DFT-PBEsol predicts that intermetallic Co4Pd5 (space group I4/mmm, No. 139) has an electronic DOS in a window of about ±0.2 eV centered on the Fermi energy of 0.752 states/eV per atom, a spin polarisation in the vicinity of the Fermi level of -63.96 %, a G_VRH of 86.43 GPa, a Young's modulus E in the Hill approximation of 227.3 GPa, an elastic modulus C11 of 321.6 GPa and an elastic modulus C12 of 95.07 GPa.

WC gives ordered Hf1.5Ti0.5BiP (space group P3m1, No. 156) a computed band-gap energy of 0.0 eV.

DFT-PBEsol predicts that Si3Ni2 (space group Immm, No. 71) (at the lattice parameters of Al3Ni2) has a computed band-gap energy of 0.0 eV.

SCAN+rVV10 gives ordered Cd0.2Mg0.8S0.8Se0.2 (space group I-4m2, No. 119) a CBM effective mass of 0.26 m_e.

rMS-RPBEl gives intermetallic LaCuZn2 (space group R3m, No. 160) an electronic DOS in a window of about ±0.2 eV centered on the Fermi energy of 0.745 states/eV per atom and an average band velocity magnitude at EF of 3.960 10⁵ m/s.

DFT-PBEsol predicts that intermetallic MnNiGa (space group I4mm, No. 107) has an elastic modulus C12 of 71.82 GPa, an elastic modulus C13 of 150.3 GPa, an elastic modulus C33 of 198.9 GPa, an elastic modulus C44 of 121.1 GPa, a largest on-site spin moment of 2.494 μB and a Poisson's ratio νH in the Hill approximation of 0.308.

DFT-HSE06 gives HfTiSi (space group P4/nmm) an elastic modulus C33 of 313.0 GPa, an elastic modulus C44 of 100.8 GPa and a Poisson's ratio νH in the Hill approximation of 0.282.

DFT-PBEsol predicts that Ca3Al2Te6 (calcium aluminum telluride) (space group R3, No. 146) (remark: doubtful) has a low-frequency dielectric constant of 12.

MS-B86bl gives intermetallic AgCu2Sn (space group Ama2, No. 40) an electronic DOS in a window of about ±0.2 eV centered on the Fermi energy of 0.262 states/eV per atom.

DFT (LDA) gives 3R-MoSe2 (under uniaxial strain of -3% in the [11-20] direction) (remark: without LO-TO splitting) a highest Γ-point phonon frequency of 356 cm⁻¹. When MoSe2 (bilayer, P63/mmc) is measured, the highest zone-centre phonon is 354 cm⁻¹ (few layers, 2 layers, 4 K, near-resonant Raman).

r2SCAN+D3(BJ)-ATM+SOC predicts that ordered Al0.25Sc0.25In0.5N (space group Cmmm, No. 65) has a computed band-gap energy of 1.6 eV.

MACE-MPA-0 (machine-learned potential) predicts that ordered NbW0.5Mo0.5 (space group P4/mmm, No. 123) has a frequency of the lowest Γ-point optical mode (negative values denote imaginary frequencies) of 124.0 cm⁻¹.